Ga2B2N3As (space group P-6m2), on the lattice of Al2B2N3As by rev-vdW-DF2 -> mean electron effective mass 0.17 electron masses
WMoSe4 (space group P-6m2), +0.75% biaxial strain in the (0001) plane by PBE+D3(BJ) (remark: without LO-TO splitting) -> highest zone-center phonon frequency 347 cm⁻¹
Mg2SnGeO6 (space group R3) by revPBE+D3(BJ) (remark: without LO-TO splitting) -> highest zone-center phonon frequency 657 cm⁻¹
Nb2CN (space group P4/nmm), -2.4% uniaxial strain along [001], other dimensions held by DFT-r2SCAN -> mean distance to the nearest neighbour 2.168 Å, shortest distance from N to its first shell of neighbours 2.197 Å, longest distance from N to its first shell of neighbours 2.219 Å
ScSbO4 (space group Cmmm) by mBJ (remark: doubtful: the differences between the cells may be largely numerical noise or rounding) -> hole mass (harmonic mean over directions) 2.222 m_e
LaCuOSe (space group P4/nmm), -1% biaxial strain in the (110) plane by DFT-PBEsol -> calculated smallest direct gap 1.422 eV [observed: unstrained LaCuOSe (P4/nmm): band gap 2.8 eV (direct)]
NbWS4 (space group P-6m2) by rev-vdW-DF2 -> lattice constant a 3.244 Å, lattice constant c 12.23 Å, density 6.035 g/cm³, mean distance to the nearest neighbour 2.445 Å, shortest distance from W to its first shell of neighbours 2.431 Å, longest distance from W to its first shell of neighbours 2.431 Å
ordered MoS1.5Se0.5 (space group Pmn21), +3% biaxial strain in the (010) plane by HSE06@PBE -> calculated smallest direct gap 1.424 eV
Pt3PdGeSi3 (space group Pm), +1% uniaxial strain along [100] by SevenNet-l3i5 (machine-learned potential) -> energy relative to the unstrained cell 0.494 meV/atom, uniaxial stress, positive in tension 1.012 GPa
ZnCdCu4Si2Se8 (space group Pm) by PET-OMat-S+D3(BJ) (machine-learned potential) -> lowest optical phonon at the zone centre (negative if imaginary) 35.84 cm⁻¹
Na2NCl (space group P-6m2) by DFT-r2SCAN -> volume 18 Å³ per atom
NiZnIn2 (space group P-3m1) by DFT-PBEsol -> calculated band gap 0.0 eV
MoSiC2 (space group P3m1) by MACE-MPA-0 (machine-learned potential) (remark: without LO-TO splitting) -> highest zone-center phonon frequency 711 cm⁻¹
AlB2N3 (space group Cc) by PET-OMat-S (machine-learned potential) -> volume 9 Å³ per atom
Fe2CoNi5 (space group P4/mmm) by DFT-PBEsol -> volume 11 Å³ per atom
orthorhombic Ca2Si (space group Pnma), -2% uniaxial strain along [010] by DFT-PBEsol -> lattice constant a 7.524 Å, lattice constant b 4.694 Å, lattice constant c 9.002 Å, density 2.261 g/cm³, mean distance to the nearest neighbour 3.003 Å, shortest distance from Ca to its first shell of neighbours 2.944 Å [observed: Ca2Si (Pnma): a = 7.691, b = 4.817, c = 9.048 Å (powder, diffraction, on the paper's own axes); unstrained Ca2Si (PbCl2 type, Pnma): density 2.17 g/cm³]